* delta-GaSe, Pb_Ga (site 2 of 4), 1 out of 24: DD-RSH-CAM (remark: doubtful) computed largest Eg near the Fermi energy 0.452 eV, total spin magnetic moment of the cell 1 μ_B; vs experiment: GaSe (P63mc): band gap = 3.5 eV (film, 1 layer, 77 K, scanning tunnelling spectroscopy)
* Hf2PtS4Se2 in P3m1, Pt_Hf^0 (next to 6 S), 36 atoms/cell: r2SCAN+D3(BJ) computed largest Eg near the Fermi energy 0.421 eV, computed energy gap between occupied and unoccupied states 0.421 eV
* MgPbSe2 in R3m: HSE06 computed largest Eg near the Fermi energy 1.017 eV, computed energy gap between occupied and unoccupied states 1.017 eV
* Hf2Sn2S5Se3 in P3m1: rVV10 computed largest Eg near the Fermi energy 0.487 eV, computed energy gap between occupied and unoccupied states 0.487 eV
* Bi2S3O12 in C2/c, P_O (site 3 of 6), 1 out of 24: HSE06 computed largest Eg near the Fermi energy 2.656 eV, computed energy gap between occupied and unoccupied states 2.656 eV, total spin magnetic moment of the cell 1 μ_B, maximum atom-resolved spin moment 0.426 μ_B
* ordered Ag2S0.5Se0.5 in P4mm, Hg_Ag, 1 out of 16: DD-r2SCANH computed largest Eg near the Fermi energy 0.632 eV, computed energy gap between occupied and unoccupied states 0.632 eV, total spin magnetic moment of the cell 0.996 μ_B, maximum atom-resolved spin moment 0.202 μ_B
* sanmartinite (ZnWO4): PBEsol computed largest Eg near the Fermi energy 2.853 eV, computed energy gap between occupied and unoccupied states 2.853 eV
* K3Na3Pt3SbTe5 in Cm, close pair: HSE06 computed largest Eg near the Fermi energy 0.935 eV, computed energy gap between occupied and unoccupied states 0.935 eV
* W2SeTe3 in P-6m2, neutral Se vacancy, 48-atom cell: Hartree-Fock (remark: doubtful: the k-mesh, or the interpolation on it, may be too coarse) computed largest Eg near the Fermi energy 2.549 eV, computed energy gap between occupied and unoccupied states 2.549 eV
* monoclinic AgCNS, Se_S, 1 out of 8: HISS (remark: doubtful: the cell isn't fully relaxed) computed largest Eg near the Fermi energy 4.022 eV, computed energy gap between occupied and unoccupied states 4.022 eV; vs experiment: AgCNS (C2/c): band gap = 3.4 eV (powder, nanostructure, diffuse reflectance)
* Engel's salt (KMgH9C2O10), V_O^0 (site 4 of 5), 46 atoms/cell: r2SCAN computed largest Eg near the Fermi energy 4.006 eV, computed energy gap between occupied and unoccupied states 4.006 eV
* InGa4Al3N8 in Pm, V_Ga^0 (site 4 of 4), 64 atoms/cell: vdW-DF2 (remark: doubtful) computed largest Eg near the Fermi energy 1.368 eV
* In3Ga4PAs6 in Cm: HSE06 computed largest Eg near the Fermi energy 0.615 eV, computed energy gap between occupied and unoccupied states 0.615 eV
* SrLa2RuO6 in R-3, Li_i^0, 30 atoms/cell: PBEsol (remark: doubtful) computed largest Eg near the Fermi energy 1.540 eV
* HgGa2Po4 in I-4, Pb_Ga (site 1 of 2), 1 out of 10: rMS-RPBEl computed largest Eg near the Fermi energy 0.263 eV, computed energy gap between occupied and unoccupied states 0.000 eV
* InGa5Se2S4 in Cm: TASK computed largest Eg near the Fermi energy 2.397 eV, computed energy gap between occupied and unoccupied states 2.397 eV